Computed values

Compound; Space group; System; Functional; Result; expt.
Mn2RhTi3; P-3m1; (21-32) surface plane; r2SCAN; WF 3.79 eV; -
CNb2; P-3m1; -; rev-vdW-DF2; net magnetic moment μ 0.00 Bohr magnetons per atom; -
MoO6Sc3; R-3; -; r2SCAN; "ρ 4.53 g/cm3; decomposition energy (negative if stable) 73 meV/atom; crystal binding energy relative to isolated atoms 6.77 eV/atom"; -
FeSi2; P6222; spin-unpolarized; r²SCAN+rVV10; mean atomic volume 11.2 Å3/atom; FeSi2 (P4/mmm): volume 12.47 Å³/atom (diffraction)
BNaO4Ti; Pnma; -; r2SCAN; ΔH_f -2.75 eV/atom; -
C49 Si2Ti; -; (1 3 1) surface plane; r²SCAN+rVV10; surface energy γ 1.86 J/m^2; -
Ca6O8Ta; Fm-3m; neutral O vacancy (VO); r2SCAN; vacancy-induced change in total magnetic moment 1.67 μB; -
Ti3SnO; Pm-3m; -; r2SCAN; "largest atomic magnetic moment 0.64 μB; saturation magnetization 0.52 T; modulus of the electron spin polarization P(E_F) 9 %; FM stabilisation energy against the most favourable competing order 10 meV per magnetic atom"; -